Calculated properties

BLYP run on B2 MnNi, +4.5% strain along [001], no Poisson relaxation finished: density of states within about 0.2 eV of the Fermi level = 0.732 states/eV per atom, mean Fermi velocity = 3.440 10⁵ m/s, spin polarisation near the Fermi level = -59.02 %, largest spin moment on one atom = 3.596 μB, energy relative to the unstrained cell = 8.636 meV/atom, uniaxial stress, positive in tension = 4.985 GPa
GGA-PBEsol run on orthorhombic MoWTa2P4 (Amm2) finished: phonon-limited resistivity at 300 K = 14.9 μΩ cm
GGA-PBEsol run on SrRhSb (P63/mmc) finished: resistivity times mean free path, ρλ (along c) = 30.56 10⁻¹⁶ Ω m²
r²SCAN run on cubic InCu3C (Pm-3m) finished: density of states within about 0.2 eV of the Fermi level = 0.318 states/eV per atom
HSE06 run on rhombohedral InAlPdBa (R3m) finished: calculated band gap = 0.00 eV
HSE06 run on orthorhombic NiCoZrHf (Amm2) finished: volume = 15.9 Å³ per atom
r2SCAN+D4 run on AgAlS2 (P63/mmc) finished: static dielectric constant = 9.4
r²SCAN run on tetragonal Al6ZnSiN8 (P-42m) finished: electron effective mass = 0.47 electron masses
r²SCAN run on tetragonal InRhHf4 (P4/mmm), ε_biax = -1.2% in the (001) plane finished: lattice constant a = 3.213 Å, lattice constant c = 11.79 Å, density = 12.71 g/cm³, mean distance to the nearest neighbour = 2.956 Å, shortest distance from Hf to its first shell of neighbours = 2.817 Å, longest distance from Hf to its first shell of neighbours = 3.330 Å
GGA-PBEsol run on monoclinic Fe2RuOsP8 (C2/m) finished: volume = 13.4 Å³ per atom
BEEF-vdW run on monoclinic AlInCl6 (C2) finished: shear modulus (Hill average) = 7.98 GPa, Young's modulus (Hill average) = 20.83 GPa, Poisson's ratio (Hill average) = 0.304
PBEsol+D3(BJ) run on tetragonal AgCu (I4_1/amd) finished: formation energy = 0.12 eV per atom
MS2 run on monoclinic LiO8 (C2) finished: calculated band gap = 0.00 eV
vdW-DF2 run on tetragonal SrIn2F4 (I4/mmm) (remark: without LO-TO splitting) finished: highest zone-center phonon = 323 cm⁻¹
GGA-PBEsol run on MgSiO3 (Ibam) finished: bulk modulus = 124 GPa; vs lab value: MgSiO3 (perovskite (orthorhombic), Pnma): bulk modulus = 246.4 GPa (298 K, adiabatic)
LDA run on monoclinic TiZrO4 (C2), ε_biax = -3% in the (001) plane finished: calculated smallest direct gap = 2.631 eV; vs lab value: unstrained TiZrO4 (alloy, Pbcn): band gap = 3.65 eV (diffuse reflectance at room temperature)
HSE06+D3(BJ) run on monoclinic Nb2TaSe6H3 (Cm) (remark: without LO-TO splitting) finished: highest zone-center phonon = 1395 cm⁻¹
r²SCAN run on monoclinic Al4SrO7 (C2/c) finished: lattice constant a = 13.06 Å, lattice constant b = 9.030 Å, lattice constant c = 5.548 Å, density = 3.251 g/cm³, mean distance to the nearest neighbour = 1.809 Å, β of the conventional cell = 106.2 °; vs lab value: a = 13.039, b = 9.011, c = 5.536 Å (crystal structure refinement, on the paper's own axes); Al4SrO7 (β, orthorhombic, Cmme): density = 4.84 g/cm³ (single crystal, X-ray density, phase prepared at high pressure)
PET-MAD-S 1.6 (machine-learned potential) run on MoRu5Si4 (P4/mmm) finished: elastic constant C44 = 111.4 GPa, Poisson's ratio (Hill average) = 0.281, longitudinal speed of sound in a polycrystal = 6.538 km/s, transverse speed of sound in a polycrystal = 3.609 km/s, elastic Debye temperature = 511.9 K
AM05 run on cubic NbAlCaSrO6 (F-43m) (remark: doubtful: the cell and its end members may not have kept one structure) finished: energy of mixing from Sr2AlNbO6 and Ca2AlNbO6 in the Fm-3m structure = 2.797 meV/atom
HSE12s run on BaLa2Ca3 (P4/mmm) finished: density of states within about 0.4 eV of the Fermi level = 1.221 states/eV per atom
r²SCAN run on MgNa2SnSSe3 (Cm) finished: formation energy = -1.06 eV per atom
HSE06 run on orthorhombic Pt4Ti4Ge3Si (Amm2) finished: calculated band gap = 1.66 eV
HSE06 run on hexagonal SnAuBa (P6_3/mmc), (11-20) in-plane biaxial strain of +1.5%, no out-of-plane cell relaxation finished: calculated band gap = 0.00 eV